Calculated properties

DSH predicts that As1 Bi1 O6 Sr1 (P312) (ε$_{biax}$ = +2.4% in the (0001) plane, all other strains zero) has a calculated minimum direct band gap of 4.364 eV. HSE12s predicts that rutile-type zirconium oxide (ε$_{biax}$ = +3% in the (001) plane, all other strains zero) has a calculated minimum direct band gap of 5.356 eV. Experiment gives unstrained ZrO2 (monoclinic, P21/c) a smallest direct gap of 5.3 eV (electron energy loss spectroscopy). PBEsol gives Cs1 In1 S2 (C2/c) a calculated minimum direct band gap of 2.487 eV. HSE06 gives Au1 In1 Zr1 (F$\bar{4}$3m) a calculated minimum direct band gap of 0.883 eV. HSE06 gives Al2 As4 Sr3 (C2/c) (ε$_{biax}$ = +1.5% in the (100) plane, all other strains zero) a calculated minimum direct band gap of 1.847 eV. r2SCAN predicts that Be4HgS5 (R3m) has a calculated minimum direct band gap of 1.415 eV. HSE06 gives zinc blende Si$_{0.5}$Ge$_{0.5}$ (+2.4% axial strain in the [001] direction) a calculated minimum direct band gap of 2.272 eV, an E(ε) − E(0) of 4.720 meV per atom and a stress along the uniaxial loading direction (positive for tension) of 2.990 GPa. SOGGA11-X gives ordered Hg$_{0.5}$Zn$_{0.5}$Te (P$\bar{4}$m2) (ε$_{biax}$ = +3% in the (001) plane, all other strains zero) a calculated minimum direct band gap of 2.237 eV.